PBEsol+D3(BJ) gives Ga2TeS (P63mc) a lowest optical phonon at the zone centre (negative if imaginary) of 24.52 cm⁻¹.
r2SCAN predicts that Fr2KH3 (I4/mmm, no. 139) has a volume of 30.7 Å³/atom.
HISS predicts that CaSc2B2O7 (R32) (at 2 GPa) has a theoretical band gap of 6.97 eV.
Experimentally, GaTe (P63/mmc) has a highest zone-centre phonon of 287.3 cm⁻¹ (film, 9 nm, Raman). rVV10 predicts that hexagonal gallium monotelluride (P63/mmc, no. 194) (+1.2% uniaxial strain parallel to [1-100]) (remark: without LO-TO splitting) has a top optical phonon of 264 cm-1.
r2SCAN predicts that CuIn2SbSe2 (I-4m2, no. 119) has a lowest optical phonon at the zone centre (negative if imaginary) of 36.76 cm⁻¹.
MACE-MPA-0 (machine-learned potential) gives MnRh2Al3 (P4/mmm, no. 123) (biaxial ε∥ = +3%, (110) plane) an energy relative to the unstrained cell of 18.81 meV/atom and a mean in-plane stress, positive in tension of 7.042 GPa.
MACE-MPA-0 (machine-learned potential) predicts that InFeB2O6 (R-3) (+2% uniaxial strain along [11-20], other dimensions held) (remark: not the ground state) has a lowest optical phonon at the zone centre (negative if imaginary) of 161.8 cm⁻¹.
HSE06 predicts that LaPdGe (P63/mmc, no. 194) has a density of states within about 0.2 eV of the Fermi level of 0.787 states/eV per atom.
MACE-MPA-0 (machine-learned potential) gives In3AlPAs3 (R3m, no. 160) (-1.5% uniaxial strain parallel to [1-100]) an energy relative to the unstrained cell of 1.275 meV/atom and a uniaxial stress, positive in tension of -0.991 GPa.
HSE06 predicts that RhPt5 (Cmmm) (-3% biaxial strain in the (010) plane) has a volume of 14.5 Å³/atom.
r2SCAN predicts that LaIrGa3 (I4mm, no. 107) has an energy of formation of -0.74 eV/atom.
HSE06 predicts that Co5Ge (P2/m) has a net moment of 1.48 μB/atom.
HSE06 gives Sr3InO (Pm-3m, no. 221) a lowest optical phonon at the zone centre (negative if imaginary) of 82.00 cm⁻¹.
optPBE-vdW predicts that PH2F3 (Cmcm, no. 63) (under an applied pressure of 2 GPa) has a volume of 10.5 Å³/atom.
PBEsol predicts that Zn2PbO4 (Cmmm, no. 65) has a volume of 12.6 Å³/atom.
SCAN+rVV10 predicts that CsH2I (Pmmn) has a mean electron mass of 1.15 m_e.
HSE06 gives CsLiZnTe2 (I-4m2, no. 119) a theoretical smallest direct gap of 2.404 eV.
r2SCAN predicts that TiMo3 (Immm, no. 71) has a density of 8.924 g/cm³, a mean distance to the nearest neighbour of 2.696 Å, a lattice constant a of 3.159 Å, a lattice constant b of 4.415 Å, a lattice constant c of 8.958 Å and a mean distance from the Mo site to its first shell of neighbours of 2.863 Å.
vdW-DF2 gives Sn3H12GaN (R3m) a lowest optical phonon at the zone centre (negative if imaginary) of -62.70 cm⁻¹.
LDA gives Nb3Ni2 (I4/mmm) (on the lattice of Nb3Pd2) a density of states within about 0.2 eV of the Fermi level of 1.070 states/eV per atom.
AM05 predicts that B2Al3P2As3 (R3m, no. 160) (remark: doubtful: it includes the strain energy of another functional's geometry) has an energy of formation of -0.10 eV/atom.
DD-RSH-CAM predicts that Rb2K3AgO2Te (Pmm2, no. 25) (biaxial ε∥ = +2%, (100) plane) has a theoretical band gap of 3.68 eV.
BLYP gives In4P3Sb (R3m, no. 160) (remark: doubtful: it includes the strain energy of another functional's geometry) an energy of formation of -0.20 eV/atom.
PBEsol predicts that TiAu5 (Cmmm, no. 65) (under an applied pressure of 15 GPa) has a volume of 15.6 Å³/atom.